Computed values

Rb2ScAgF6 (R-3) by r²SCANh -> V/N 17.0 Å³ per atom
plattnerite (PbO2) by SevenNet-l3i5 (machine-learned potential) -> V/N 14.7 Å³ per atom; vs lab value: volume 13.87 Å³/atom (diffraction)